DFT results

Q: What does PBEsol give for PbFCl-type BaFBr?
A: The mean atomic volume is 24.7 Å³/atom.
When BaFBr (P4/nmm) is measured, the volume is 25.20 Å³/atom (diffraction).

Task: estimate the HSE06 result for CuFe2Se4 (C2/m) (remark: doubtful: the cell isn't fully relaxed).
Answer: mean atomic volume 18.1 Å³/atom

Q: What does HSE06 give for Cu2CdSnS2Se2 (Fmm2)?
A: The calculated VBM–CBM gap is 0.98 eV.

Task: estimate the AM05 result for Ag2GaAsSe4 (I-4).
Answer: mean atomic volume 26.0 Å³/atom

Task: estimate the HSE06 result for TlNiAlF6 (P312) ((0001) plane strained biaxially by +2.4%).
Answer: magnetic moment 0.22 Bohr magnetons per atom

Task: estimate the r²SCAN result for Ti2ZnN MAX phase ((0001) plane strained biaxially by +2%).
Answer: near-Fermi-level density of states (DOS, window half-width ≈ 0.2 eV) 0.435 states/eV per atom, E(ε) − E(0) 10.75 meV atom⁻¹ and direction-averaged in-plane stress σip (positive for tension) 6.771 GPa

Q: What does PBEsol give for Mg3CdZn3O7 (R3m) ((0001) plane strained biaxially by +2.4%)?
A: The mean atomic volume is 12.8 Å³/atom.

Q: What does PET-OMAD-S (machine-learned potential) give for W3Pb (Pm-3n) (at the lattice parameters of W3Ge)?
A: The arithmetic mean of the Voigt and Reuss shear moduli is 140.2 GPa, the Hill Young's modulus EH is 376.0 GPa, the single-crystal elastic constant C11 is 713.6 GPa, the single-crystal elastic constant C12 is 234.9 GPa, the single-crystal elastic constant C44 is 96.46 GPa and the Poisson's ratio (Voigt–Reuss–Hill average) is 0.341.

Task: estimate the PBEsol result for Cr2TiTaN4 (Cm).
Answer: mean bond length between the Ta site and its 6 nearest neighbours 2.168 angstrom

Task: estimate the PBEsol result for Mn3Ag5 (P2/m).
Answer: B0 111 GPa

Task: estimate the EAM (force field) result for Fe2NiAl3 (P4/mmm).
Answer: mean atomic volume 13.4 Å³/atom

Q: What does evGW@r2SCAN give for TlAuCdS2 (P2/c)?
A: The calculated Eg (direct) is 2.272 eV.

Task: estimate the r2SCANh result for CdMg7S6Se2 (P3m1).
Answer: calculated VBM–CBM gap 3.53 eV

Task: estimate the r²SCAN result for LaAgIn4Ga2 (P4/mmm).
Answer: E_form -0.35 eV per atom

Task: estimate the PET-OMAD-S (machine-learned potential) result for In3Lu4Ga (P4/mmm).
Answer: mean atomic volume 23.2 Å³/atom

Q: What does r²SCAN give for Hf3Zr3CoBi2 (P-62m) ((0001) plane strained biaxially by -1%)?
A: The mean atomic volume is 21.4 Å³/atom.